First-principles data

Q: What does r²SCAN give for Ti2NbPd intermetallic (space group Fm-3m, cubic)?
A: The a-axis lattice constant is 6.348 Å, the crystallographic density D_x is 7.663 g cm⁻³ and the mean nearest-neighbor separation is 2.749 Å.

Task: estimate the N12 result for La2RuCuC (space group P4/mmm).
Answer: V/N 21.0 A^3/atom

Task: estimate the HSE06 result for ZnCdSi2SbP3 (space group P1, triclinic) (under 6 GPa pressure).
Answer: calculated electronic band gap 1.50 eV

Q: What does MS-PBEl give for GaInCu2MgS5 (space group Cm, monoclinic)?
A: The calculated electronic band gap is 0.54 eV.

Task: estimate the PET-OMAD-S (machine-learned potential) result for Zn2AsN3 (space group Cmc21, orthorhombic) (remark: without LO-TO splitting).
Answer: maximum zone-center phonon frequency (no LO-TO splitting) 781 cm^-1

Q: What does PBEsol give for CaSO4 (space group Cmcm)?
A: The calculated electronic band gap is 5.64 eV.

Task: estimate the PBEsol result for Ba2CuAuO4 (space group C2/m) (remark: doubtful).
Answer: average electron effective mass 1.78 m0

Q: What does HSE06+D3 give for bismuth oxide (Bi2O3) (space group R3m, rhombohedral)?
A: The crystallographic density D_x is 8.201 g cm⁻³, the mean nearest-neighbor separation is 2.138 Å, the a-axis lattice constant is 6.563 Å, the lattice parameter c is 7.588 Å and the mean bond length between the Bi site and its 3 nearest neighbours is 2.216 Å.
When Bi2O3 (bismite, P21/c) is measured, the density is 9200 kg/m³ (298 K).

Q: What does r²SCAN give for Hf6Nb2MoIn3 intermetallic (space group Cmmm, orthorhombic)?
A: The Debye temperature Θ_D from the average sound velocity is 272.7 K.

Task: estimate the RPA@r²SCAN result for TaRhIrAl intermetallic (space group Pmmm, orthorhombic) (remark: doubtful: it includes the strain energy of another functional's geometry).
Answer: ΔH_f -0.62 eV per atom

Task: estimate the PET-MAD-S 1.6 (machine-learned potential) result for SrMg2Sb2 (space group I4/mmm).
Answer: V/N 29.2 A^3/atom
Experiment gives SrMg2Sb2 (P-3m1) a volume of 29.96 Å³/atom (diffraction).

Task: estimate the r²SCAN result for Cr3Si (space group Fm-3m) (remark: doubtful).
Answer: wavenumber of the lowest-lying optical phonon at the Brillouin zone centre (negative if imaginary) 214.8 cm^-1

Q: What does r²SCAN give for Ca6SeS5 (space group C2/m, monoclinic)?
A: The V/N is 23.6 A^3/atom.

Q: What does EAM (force field) give for L12-ordered AgCu3 (remark: without LO-TO splitting)?
A: The maximum zone-center phonon frequency (no LO-TO splitting) is 226 cm^-1.

Q: What does rMS-RPBEl give for ferroelectric LiNbO3 (space group R3c) (at 12 GPa)?
A: The calculated electronic band gap is 3.93 eV.
As measured, LiNbO3 (R3c) at ambient pressure has an optical gap of 3.8 eV (single crystal, approximate, absorption edge at 330 nm).

Q: What does PET-OMat-S (machine-learned potential) give for titanium zinc germanide (Ti3Zn2Ge) (space group P4/mmm, tetragonal)?
A: The Hill shear modulus is 41.19 GPa, the polycrystalline Young's modulus (Hill) is 109.6 GPa, the second-order elastic constant C11 is 154.8 GPa, the second-order elastic constant C12 is 74.95 GPa, the second-order elastic constant C13 is 88.07 GPa and the second-order elastic constant C33 is 155.9 GPa.

Task: estimate the HSE03 result for BaMgAg2 intermetallic (space group R-3m, rhombohedral).
Answer: Debye temperature Θ_D from the average sound velocity 182.0 K

Q: What does B1WC give for indium aluminum phosphide (InAlP2) (space group Pmm2, orthorhombic)?
A: The calculated minimum direct band gap is 2.250 eV.
In the lab, In0.5Al0.5P (zincblende random alloy, F-43m) shows a smallest direct gap of 2.6 eV (film, low-temperature optical absorption).

Task: estimate the PBEsol result for Mg2AsP7 (space group P1) (+2% biaxial strain in the (001) plane).
Answer: V/N 20.3 A^3/atom

Task: estimate the rVV10 result for CTe2 (space group Pa-3, cubic) (remark: without LO-TO splitting).
Answer: maximum zone-center phonon frequency (no LO-TO splitting) 1052 cm^-1

Q: What does MACE-MPA-0 (machine-learned potential) give for hafnium titanium silicide (HfTi3Si2) (space group P-3m1, trigonal)?
A: The V/N is 15.9 A^3/atom.

Q: What does PBEsol give for Y2TaNbSi2 (space group P-4m2)?
A: The DOS within ~0.2 eV of E_F is 1.004 states/eV per atom, the second-order elastic constant C11 is 129.7 GPa, the second-order elastic constant C12 is 144.2 GPa, the second-order elastic constant C13 is 69.12 GPa, the second-order elastic constant C33 is 194.3 GPa and the second-order elastic constant C44 is 66.67 GPa.

Q: What does MACE-MPA-0 (machine-learned potential) give for WCu3Al4 intermetallic (space group Cmmm, orthorhombic)?
A: The ΔH_f is -0.14 eV per atom.

Q: What does HSE06 give for LaRhGa3 intermetallic (space group I4mm, tetragonal) (in the LaRhSi3 lattice)?
A: The calculated electronic band gap is 0.00 eV.